{"formula": "MgCd2SeTe2", "sg": "P3m1", "case": "-2.4% uniaxial strain along [1-100], other dimensions held", "xc": "PBEsol", "remark": "without LO-TO splitting", "highest phonon wavenumber at q = 0 (without LO–TO splitting) [cm⁻¹]": 252}
{"formula": "NaSr2SiCl", "sg": "P4mm", "xc": "PET-MAD-S 1.6 (machine-learned potential)", "remark": "without LO-TO splitting", "highest phonon wavenumber at q = 0 (without LO–TO splitting) [cm⁻¹]": 259}
{"formula": "CuAl", "sg": "P-6m2", "case": "-2.25% uniaxial strain along [0001], other dimensions held", "xc": "PBE", "remark": "without LO-TO splitting", "highest phonon wavenumber at q = 0 (without LO–TO splitting) [cm⁻¹]": 325}
{"formula": "SrAgNiAs2", "sg": "I-4m2", "case": "-1% (001) biaxial strain", "xc": "MACE-MPA-0 (machine-learned potential)", "remark": "without LO-TO splitting", "highest phonon wavenumber at q = 0 (without LO–TO splitting) [cm⁻¹]": 187}
{"formula": "ScInN2", "sg": "R-3m", "case": "at 2 GPa", "xc": "PBEsol", "remark": "without LO-TO splitting", "highest phonon wavenumber at q = 0 (without LO–TO splitting) [cm⁻¹]": 589}
{"formula": "Cd2HgS3", "sg": "P3m1", "case": "+1% (0001) biaxial strain", "xc": "Stillinger-Weber (force field)", "remark": "without LO-TO splitting", "highest phonon wavenumber at q = 0 (without LO–TO splitting) [cm⁻¹]": 371}
{"formula": "ordered InP0.5As0.5", "sg": "R-3m", "xc": "PET-OMat-S (machine-learned potential)", "remark": "without LO-TO splitting", "highest phonon wavenumber at q = 0 (without LO–TO splitting) [cm⁻¹]": 180}
{"formula": "ordered Ga2.5Al0.5NP2", "sg": "Cm", "xc": "MACE-MPA-0 (machine-learned potential)", "remark": "without LO-TO splitting", "highest phonon wavenumber at q = 0 (without LO–TO splitting) [cm⁻¹]": 437}
{"formula": "Mg3CuZn2O6", "sg": "Cm", "xc": "MACE-MPA-0 (machine-learned potential)", "remark": "without LO-TO splitting", "highest phonon wavenumber at q = 0 (without LO–TO splitting) [cm⁻¹]": 549}
{"formula": "GaP", "sg": "R-3m", "case": "+1% (11-20) biaxial strain", "xc": "PBEsol", "remark": "without LO-TO splitting", "highest phonon wavenumber at q = 0 (without LO–TO splitting) [cm⁻¹]": 448, "experiment": "unstrained GaP (zincblende, F-43m): highest zone-centre phonon 365 cm⁻¹ (quoted experimental phonon frequency)"}
{"formula": "PtNi3GeSi3", "sg": "Pm", "xc": "SevenNet-l3i5 (machine-learned potential)", "remark": "without LO-TO splitting", "highest phonon wavenumber at q = 0 (without LO–TO splitting) [cm⁻¹]": 389}
{"formula": "HfSiCSn", "sg": "P3m1", "xc": "PET-OMat-S (machine-learned potential)", "remark": "doubtful: the cell's symmetry or starting geometry may have kept it from a lower structure; without LO-TO splitting", "highest phonon wavenumber at q = 0 (without LO–TO splitting) [cm⁻¹]": 840}
{"formula": "2H-CuAlO2", "sg": "P63/mmc", "xc": "PBEsol", "remark": "without LO-TO splitting", "highest phonon wavenumber at q = 0 (without LO–TO splitting) [cm⁻¹]": 834, "experiment": "CuAlO2 (delafossite, R-3m): highest zone-centre phonon 767 cm⁻¹ (powder, Raman spectroscopy)"}
{"formula": "Ba2SrO3", "sg": "P-3m1", "xc": "PBEsol", "remark": "without LO-TO splitting", "highest phonon wavenumber at q = 0 (without LO–TO splitting) [cm⁻¹]": 413}
{"formula": "BeZn2S2Se", "sg": "P3m1", "xc": "PBEsol", "remark": "without LO-TO splitting", "highest phonon wavenumber at q = 0 (without LO–TO splitting) [cm⁻¹]": 534}
{"formula": "alpha-quartz SiO2", "sg": "P3_221", "case": "-1% (0001) biaxial strain", "xc": "PBEsol", "remark": "without LO-TO splitting", "highest phonon wavenumber at q = 0 (without LO–TO splitting) [cm⁻¹]": 1138, "experiment": "unstrained SiO2 (P3221): highest zone-centre phonon 1157 cm⁻¹ (1.5 K, infrared reflectivity fit)"}
{"formula": "Bi2O2S", "sg": "I4/mmm", "xc": "WC", "remark": "without LO-TO splitting", "highest phonon wavenumber at q = 0 (without LO–TO splitting) [cm⁻¹]": 468}
{"formula": "PtAl", "sg": "Pm-3m", "case": "on the lattice of NiAl", "xc": "optB88-vdW", "remark": "without LO-TO splitting", "highest phonon wavenumber at q = 0 (without LO–TO splitting) [cm⁻¹]": 332}
{"formula": "NbSe2", "case": "2D form, in-plane strain: +0.75%, biaxial", "xc": "r2SCAN", "remark": "without LO-TO splitting", "highest phonon wavenumber at q = 0 (without LO–TO splitting) [cm⁻¹]": 290}
{"formula": "CoFe", "sg": "P-6m2", "xc": "MEAM (force field)", "remark": "without LO-TO splitting", "highest phonon wavenumber at q = 0 (without LO–TO splitting) [cm⁻¹]": 310}
{"formula": "ordered AlAs0.5Sb0.5", "sg": "P-4m2", "case": "-1% (001) biaxial strain", "xc": "PBE", "remark": "without LO-TO splitting", "highest phonon wavenumber at q = 0 (without LO–TO splitting) [cm⁻¹]": 354}
{"formula": "cubic CaZrO3", "xc": "PBEsol", "remark": "without LO-TO splitting", "highest phonon wavenumber at q = 0 (without LO–TO splitting) [cm⁻¹]": 612}
{"formula": "CaSc2HfO6", "sg": "P4/mmm", "xc": "SevenNet-0 (machine-learned potential)", "remark": "without LO-TO splitting", "highest phonon wavenumber at q = 0 (without LO–TO splitting) [cm⁻¹]": 826}
{"formula": "ordered Hg0.5Zn0.5S0.5Se0.5", "sg": "R3m", "case": "under 4 GPa", "xc": "Stillinger-Weber (force field)", "remark": "without LO-TO splitting", "highest phonon wavenumber at q = 0 (without LO–TO splitting) [cm⁻¹]": 449}